Measurements on TiMn2 (P63/mmc) find a volume of 13.27 Å³/atom (diffraction). We ran r²SCAN on TiMn2 [P63/mmc] (remark: doubtful) and found that its volume is 12.9 Å³/atom.